According to PET-MAD-S 1.6 (machine-learned potential), tetragonal Al2 V1 Zr1 [I4/mmm] (cell parameters taken from TiVAl2) (remark: without LO-TO splitting) has a highest-frequency Γ mode without LO–TO splitting of 360 cm-1.
According to DFT (r2SCAN), Hg2Cu3S5 [R3m] (remark: without LO-TO splitting) has a highest-frequency Γ mode without LO–TO splitting of 319 cm-1.
According to DFT (r2SCAN), trigonal Al1 As2 Ga3 N2 [P3m1] (remark: without LO-TO splitting) has a highest-frequency Γ mode without LO–TO splitting of 603 cm-1.
In the lab, unstrained In1 O4 Ta1 (P2/c) shows a highest zone-centre phonon of 829 cm⁻¹ (powder, Raman scattering). At the DFT-PBEsol level, orthorhombic In1 O4 Ta1 [Cmmm] ([010], [100] shear strain component = +4.5%) (remark: without LO-TO splitting) shows a highest-frequency Γ mode without LO–TO splitting of 790 cm-1.
According to PET-MAD-S 1.6 (machine-learned potential), monoclinic Cu2 Sn2 Sr1 [C2/m] (+2% axial strain along [001] at fixed cross-section) (remark: without LO-TO splitting) has a highest-frequency Γ mode without LO–TO splitting of 195 cm-1.
At the r²SCAN+rVV10 level, rhombohedral Ge3 In2 S6 [R3m] (cell parameters taken from Ge3Bi2S6) (remark: without LO-TO splitting) shows a highest-frequency Γ mode without LO–TO splitting of 309 cm-1.
According to hybrid DFT (HSE06), orthorhombic Mo3 Nb4 Pt1 [Pmmm] (remark: without LO-TO splitting) has a highest-frequency Γ mode without LO–TO splitting of 264 cm-1.
At the DFT-PBEsol level, tetragonal Ca3 Cu1 Sn2 [P4/mmm] (remark: without LO-TO splitting) shows a highest-frequency Γ mode without LO–TO splitting of 189 cm-1.